Computed values

NbFeSb (F-43m), at 12 GPa / HSE06 / theoretical band gap 1.2 eV; vs expt.: NbFeSb (F-43m) at ambient pressure: band gap = 0.51 eV (at an unstated temperature, from high-temperature transport measurements)